Computed values

crystal  space group  case  lab value  method  volume per atom [A^3/atom]
PtZn3  I4/mmm  -  -  HSE06  14.2
orthorhombic CuSi  Immm, No. 71  external pressure of 10 GPa  -  PBEsol  12.8
orthorhombic FeAl  Imma, No. 74  -  FeAl (Pm-3m): volume 12.32 Å³/atom (diffraction)  PBEsol  12.2
Cd2STe  Pmn21  -  -  r²SCAN+rVV10  29.4